Computed values

## NbW7 in P4/mmm
GFN1-xTB (tight binding) results
volume: 16.7 Å³/atom

## orthorhombic MnFe<sub>8</sub>Pd<sub>3</sub> in #47
MS1 results
volume: 12.9 Å³/atom

## Au3Cd in I4/mmm, +1% uniaxial strain along [110]
r2SCAN meta-GGA results
volume: 18.1 Å³/atom
expt.: unstrained Au3Cd (P4/mmm): volume = 17.46 Å³/atom (diffraction)

## cubic PdTaF<sub>6</sub> in #225, pressure: 4 GPa
SOGGA results
volume: 17.9 Å³/atom